Computed values

Experiment gives Mg3Pt (P63/mmc) a volume of 18.87 Å³/atom (diffraction).
Q: What does EAM (force field) give for cubic Mg3Pt in Pm-3m, cubic?
A: The mean atomic volume is 20 Å³ per atom.

Q: What does optB88-vdW give for rhombohedral AuCdCu2Sc4 in R-3m, rhombohedral?
A: The electronic density of states near the Fermi level (within about 0.4 eV) is 0.910 states/eV per atom.

Q: What does AM05 give for tetragonal AgIn4Ni in P4/nbm, tetragonal (superlattice with a 1 + 1 repeat)?
A: The electronic density of states near the Fermi level (within about 0.4 eV) is 0.448 states/eV per atom.

Task: estimate the LDA result for MnFe in Pm-3m (remark: doubtful: it includes the strain energy of another functional's geometry).
Answer: E_form 0.1 eV atom⁻¹

Experimentally, MgSiAs2 (I-42d) has an optical gap of 1.83 eV (at an unstated temperature).
Q: What does r²SCANh give for chalcopyrite magnesium silicon arsenide?
A: The theoretical bandgap energy is 2.0 eV.

Q: What does vdW-DF-cx give for CuAl2-type AgIn2 (remark: doubtful: it includes the strain energy of another functional's geometry)?
A: The E_form is 0.0 eV atom⁻¹.

Task: estimate the RPA@r²SCAN result for L10 PtV.
Answer: E_form -0.6 eV atom⁻¹

Q: What does PBEsol+DMFT give for Fe2CoGa in F-43m?
A: The maximum long-time d-shell magnetic moment in the paramagnetic phase is 2.439 μB and the max. d-shell μ_inst is 2.687 μB.

Q: What does HSE06 give for rhombohedral BrPbSeTl in R3m, rhombohedral?
A: The theoretical bandgap energy is 1.4 eV.

Task: estimate the PBEsol result for hexagonal MgSeSnTe in P63mc, hexagonal.
Answer: hole effective mass m_h* harmonically averaged over directions 0.482 m0

Task: estimate the PET-OMAD-S+D3(BJ) (machine-learned potential) result for tetragonal Ag2AlGaS4 in I-4, tetragonal (superlattice with a 1 + 1 repeat).
Answer: K_0 77 GPa

Task: estimate the r2SCAN result for orthorhombic C2NbV in Pmmn, orthorhombic (superlattice with a 2 + 2 repeat).
Answer: average distance from V to its 6 nearest neighbors 2.134 Å

Q: What does TPSS give for cubic GeLiLuPd in F-43m, cubic?
A: The average electron effective mass is 0.29 m0.

Task: estimate the LDA result for orthorhombic GeMg2O6Si in Amm2, orthorhombic (superlattice with a 2 + 2 repeat).
Answer: theoretical bandgap energy 3.5 eV

Task: estimate the r²SCAN+rVV10 result for tetragonal GeP in I4mm.
Answer: electronic density of states near the Fermi level (within about 0.4 eV) 0.195 states/eV per atom

Task: estimate the PBEsol result for monoclinic AuCuNi6 in P2/c, monoclinic (superlattice with a 2 + 2 repeat).
Answer: average distance from Cu to its 12 nearest neighbors 2.521 Å and average distance from Au to its 12 nearest neighbors 2.555 Å

Q: What does PBEsol give for trigonal Ca2CuGeNi3Si in P3m1, trigonal (superlattice with a 2 + 2 repeat)?
A: The electronic density of states near the Fermi level (within about 0.4 eV) is 0.518 states/eV per atom.

Q: What does MVS give for rhombohedral LiSe2Sm in R-3m, rhombohedral?
A: The net magnetic moment μ is 1.3 μB per atom.

Q: What does PET-OMat-S (machine-learned potential) give for SrEu2Bi2 in P-3m1?
A: The mean atomic volume is 39 Å³ per atom.

Task: estimate the PET-OMat-S (machine-learned potential) result for tetragonal CrNi6W in P4/mmm, tetragonal (superlattice with a 1 + 1 repeat).
Answer: elastic tensor component C44 135.4 GPa, Poisson's ratio (Hill) 0.316, longitudinal sound velocity v_l (polycrystalline) 5.559 km s⁻¹, v_t (polycrystal) 2.885 km s⁻¹ and Debye temperature from elastic constants 425.1 K

Task: estimate the r2SCAN result for monoclinic GaGeScTe in P2/m, monoclinic (superlattice with a 1 + 1 repeat).
Answer: average distance from Sc to its 6 nearest neighbors 2.865 Å and average distance from Ga to its 6 nearest neighbors 2.899 Å

Task: estimate the LDA result for trigonal Ga4S2SeTe in P3m1, trigonal (superlattice with a 1 + 1 repeat) (remark: doubtful: the gap is so narrow that the bands may be inverted).
Answer: average electron effective mass 0.14 m0

Task: estimate the PBEsol result for CaNiPdGeSi in Pma2 (2 + 2 superlattice).
Answer: electronic density of states near the Fermi level (within about 0.4 eV) 0.517 states/eV per atom

Q: What does PBEsol give for Pd2AgZn in P4/mmm?
A: The E_form is -0.4 eV atom⁻¹.

Task: estimate the r2SCAN result for Cu5Au5Sn2 in P21 (2 + 2 superlattice).
Answer: average distance from Au to its 12 nearest neighbors 2.909 Å and average distance from Cu to its 12 nearest neighbors 2.777 Å

Q: What does rev-vdW-DF2 give for MnNiSe2 in P-4m2?
A: The E_form is -0.3 eV atom⁻¹.

Q: What does BEEF-vdW give for tetragonal CoMo2Pt in I4/mmm, tetragonal?
A: The E_form is -0.1 eV atom⁻¹.

Q: What does r²SCAN+D3(BJ) give for monoclinic SeTe3TiZr in Pm, monoclinic?
A: The average distance from Zr to its 6 nearest neighbors is 2.843 Å.

Task: estimate the rigid-ion Morse (force field) result for rhombohedral Ca2GeO6Si in R-3m, rhombohedral (superlattice with a 2 + 2 repeat).
Answer: shear modulus (VRH average) 117.4 GPa, Young's modulus E in the Hill approximation 299.9 GPa, Poisson's ratio (Hill) 0.277, longitudinal sound velocity v_l (polycrystalline) 9.135 km s⁻¹, v_t (polycrystal) 5.076 km s⁻¹ and Debye temperature from elastic constants 779.0 K

Task: estimate the HSE06 result for monoclinic AlPRb in C2/m, monoclinic.
Answer: mean atomic volume 26 Å³ per atom

Q: What does MS-B86bl give for trigonal Ag2FrKTe2 in P-3m1, trigonal?
A: The hole effective mass m_h* harmonically averaged over directions is 0.131 m0.

Task: estimate the rMGGAC result for orthorhombic CLa2MgN in Cmmm, orthorhombic (superlattice with a 1 + 1 repeat).
Answer: electronic density of states near the Fermi level (within about 0.4 eV) 0.425 states/eV per atom